Calculated properties

inverse Heusler CoFe<sub>2</sub>Si; revPBE+D3; volume 10.6 Å³ per atom
NaScSe<sub>2</sub>O<sub>6</sub> in Pnma; SCAN; volume 14.2 Å³ per atom [observed: volume 14.24 Å³/atom (298 K, diffraction)]
molybdenum(III) sulfide in P2<sub>1</sub>/m; B3LYP; calculated band gap 0.00 eV
Zr5Pb3 in P63/mcm; r2SCAN-L; volume 23.7 Å³ per atom [observed: volume 23.04 Å³/atom (diffraction)]
cubic Y2O3 in Ia-3; r2SCAN+rVV10; cohesive energy 7.37 eV per atom [observed: cohesive energy 7.27 eV per atom (cubic, atomization enthalpy at 298 K, thermochemical cycle)]
CeNaP<sub>2</sub>Se<sub>6</sub> in P2<sub>1</sub>/c; r2SCANh; volume 26.2 Å³ per atom [observed: volume 25.52 Å³/atom (293 K, diffraction)]
LuLa<sub>3</sub>Se<sub>6</sub> in Pnnm; HSE06+D3; calculated band gap 0.84 eV [observed: band gap 1.26 eV (powder, diffuse reflectance)]
1T-zirconium(IV) selenide in P-3m1; DFT-r2SCAN (remark: without LO-TO splitting); highest zone-center phonon frequency 249 cm⁻¹
defect chalcopyrite zinc indium telluride, on the r2SCAN+rVV10 structure; QSGW; calculated least direct gap 2.17 eV [observed: smallest direct gap 1.87 eV (reflectivity)]
In<sub>2</sub>Zn<sub>3</sub>S<sub>6</sub> in P3m1; DFT-HSE06; calculated band gap 0.76 eV [observed: band gap 2.8 eV (optical absorption)]
Gd(NO3)(OH)2 in P21; DFT-r2SCAN (remark: in its own antiferromagnetic order); net magnetic moment 0.00 μB per atom
CaF2 in Fm-3m; SCAN; bulk modulus 93 GPa [observed: bulk modulus 86 GPa (from single-crystal elastic constants)]
2H-aluminium nitride; HSEsol; static dielectric constant 8.1 [observed: static permittivity 8.8 (wurtzite)]
Heusler-type trimanganese silicide; PBE+D3; volume 10.8 Å³ per atom [observed: volume 11.67 Å³/atom (diffraction)]
Lu2O3 in Ia-3; r2SCAN, Reuss's bound at 300 K; bulk modulus 158 GPa [observed: bulk modulus 139 GPa (293 K)]
cubic barium zirconium oxide; revPBE; electronic permittivity 4.85 [observed: electronic permittivity 4]
marcasite-type FeSe2 in Pnnm; revPBE; isotropic shear modulus 88.7 GPa; isotropic Young's modulus 210 GPa; isotropic Poisson's ratio 0.186; elastic constant C11 208 GPa; elastic constant C12 38.5 GPa; elastic constant C13 76.7 GPa
wolframite-type manganese(II) molybdate in P2/c; PBE+D3 (remark: D3 may have made this false); formation energy -1.89 eV per atom [observed: MnMoO4 (C2/m): formation enthalpy -290.7 kcal/mol (298 K)]
matlockite-type BaClF in P4/nmm; revPBE; formation energy -3.18 eV per atom
tetraindium triselenide in Pnnm; r2SCANh; lattice constant a 12.471 Å; lattice constant b 15.739 Å; lattice constant c 4.089 Å [observed: a = 15.297, b = 12.308, c = 4.081 Å (orthorhombic layered, X-ray diffraction, on the paper's own axes)]
bromargyrite (silver monobromide); r2SCAN0; elastic constant C33 63.9 GPa; elastic constant C44 8.3 GPa; elastic constant C66 8.3 GPa [observed: C44 7.2 GPa (bromyrite, single crystal, 299 K)]
PtCu3 in Pm-3m; DFT-HSE06; volume 12.8 Å³ per atom
osmium digermanide in C2/m; vdW-DF3-opt2; formation energy -0.06 eV per atom
perovskite sodium trifluoromanganate; revTPSS; spin moment of Mn 4.16 μB
LaPdBi in F-43m; DFT-r2SCAN; elastic constant C33 133 GPa; elastic constant C44 29.7 GPa; elastic constant C66 29.7 GPa
Hg<sub>3</sub>Se<sub>2</sub>Br<sub>2</sub> in C2/m; PBE+D3; volume 29.1 Å³ per atom [observed: volume 28.79 Å³/atom (diffraction)]
cadmium monoxide in Fm-3m; DFT-HSE06; TO phonon at Γ 249 cm⁻¹ [observed: zone-centre TO phonon 32.5 meV]
eskolaite (chromium sesquioxide); DFT-PBE; electronic permittivity 9.88 [observed: electronic permittivity 6.5 (square of refractive index)]
gillespite I (FeBaSi<sub>4</sub>O<sub>10</sub>); B3LYP; lattice constant a 7.579 Å; lattice constant c 16.454 Å [observed: a = 7.516, c = 16.077 Å (gillespite)]
pyrite-type platinum diantimonide in Pa-3; RPBE; lattice constant a 6.597 Å [observed: a = 6.43 Å (powder X-ray diffraction with silicon standard)]
lithium iodide in Fm-3m; DFT-r2SCAN; isotropic shear modulus 13.6 GPa; isotropic Young's modulus 33.5 GPa; isotropic Poisson's ratio 0.232; elastic constant C11 35.7 GPa; elastic constant C12 13.5 GPa; elastic constant C13 13.5 GPa [observed: shear modulus 10.89 GPa (rock salt, single crystal, 295 K, Hill average of single-crystal constants, ultrasonic pulse), Young's modulus 27.45 GPa (NaCl structure, polycrystal, 298 K, Voigt-Reuss-Hill average of single-crystal constants, from single-crystal elastic constants), Poisson's ratio 0.264 (single crystal, 300 K), C11 29.07 GPa (NaCl structure, single crystal, 298 K, adiabatic, ultrasonic), C12 14 GPa (NaCl type, 298 K, adiabatic)]
AgGdGe in P-62m; vdW-DF3-opt2; formation energy -0.68 eV per atom